When BaCu$_{2}$W (No. 59) is calculated with r2SCAN, the magnetic moment is 0.0 Bohr magnetons per atom.

We ran r2SCAN on Rb8Sr6Lu6SnTe7O42 (R-3) and found that its magnetic moment is 0.0 Bohr magnetons per atom.

When BC$_{5}$Sr$_{2}$ (No. 5) is calculated with r2SCAN+rVV10, the magnetic moment is 0.0 Bohr magnetons per atom.

When ZnGeN$_{2}$ (zinc germanium nitride) (No. 115) is calculated with r2SCAN, the magnetic moment is 0.0 Bohr magnetons per atom.

When BiPtAlSe₄ (P4/nmm) is calculated with r2SCAN+rVV10, the magnetic moment is 0.0 Bohr magnetons per atom.

When NiCr$_{2}$O$_{4}$ (nickel chromite) (No. 141) is calculated with r2SCAN+U (remark: the magnetic order is undecided), the magnetic moment is 0.1 Bohr magnetons per atom. Measurements on it find a net moment of 0.0429 μB/atom.

We ran r2SCAN+rVV10 on C$_{2}$HfN$_{5}$Sc (No. 9) and found that its magnetic moment is 0.0 Bohr magnetons per atom.

We ran r2SCAN on CaMo$_{3}$P (No. 129) and found that its magnetic moment is 0.0 Bohr magnetons per atom.